DFT results

We ran HSE06, on the structure from r2SCAN+U, of the electrons alone, at long wavelengths on rhombohedral Cd1 Ni2 O6 Te1 in R3, No. 146 and found that its optical anisotropy Δn is 0.024 and its refractive index n is 2.053. We ran r2SCAN, of the electrons alone, at long wavelengths on Ba3GaN3 in P63/m and found that its optical anisotropy Δn is 0.549 and its refractive index n is 2.610. When trigonal Ge2 Mg1 S14 Sm6 in P3, No. 143 is calculated with r2SCAN, of the electrons alone, at long wavelengths, the optical anisotropy Δn is 0.020 and the refractive index n is 2.579. When Ruddlesden–Popper Sr3Ti2O7 in I4/mmm is calculated with PBE0, of the electrons alone, at long wavelengths, the optical anisotropy Δn is 0.022 and the refractive index n is 2.105. When monoclinic Br5 Hg2 Rb1 in P2₁/m, No. 11 is calculated with r2SCAN, of the electrons alone, at long wavelengths, the optical anisotropy Δn is 0.221 and the refractive index n is 1.982. We ran r2SCAN, of the electrons alone, at long wavelengths on Sr5W2N7 in P-1 and found that its optical anisotropy Δn is 0.131 and its refractive index n is 2.255. In experiments on La3Ga5SiO14 (P321), the size of the birefringence is 0.0112 (at 589.3 nm, optically positive, prism goniometry). In experiments on La3Ga5SiO14 (langasite, P321), the refractive index is 1.909 (single crystal, at 589 nm, least principal value). When trigonal La₃Ga₅SiO₁₄ (lanthanum gallium silicate) in P3, No. 143 is calculated with r2SCANh, of the electrons alone, at long wavelengths, the optical anisotropy Δn is 0.008 and the refractive index n is 1.888. We ran r2SCAN, of the electrons alone, at long wavelengths on Mg2Ge3O8 in C2/m and found that its optical anisotropy Δn is 0.146 and its refractive index n is 1.815. When ScAlO3 in R3c is calculated with r2SCAN, of the electrons alone, at long wavelengths, the optical anisotropy Δn is 0.059 and the refractive index n is 1.977. When BaWO4 (I41/a) is measured, the refractive index is 1.84. When scheelite-type barium tungsten oxide in I4₁/a, No. 88 is calculated with B3LYP, of the electrons alone, at long wavelengths, the optical anisotropy Δn is 0.005 and the refractive index n is 1.752. We ran r2SCANh, of the electrons alone, at long wavelengths on orthorhombic Ga2 O4 Pb1 in Ama2, No. 40 and found that its optical anisotropy Δn is 0.041 and its refractive index n is 1.923. We ran r2SCAN, of the electrons alone, at long wavelengths on Ba3ZnTa2O9 in P-3m1 and found that its optical anisotropy Δn is 0.019 and its refractive index n is 2.113.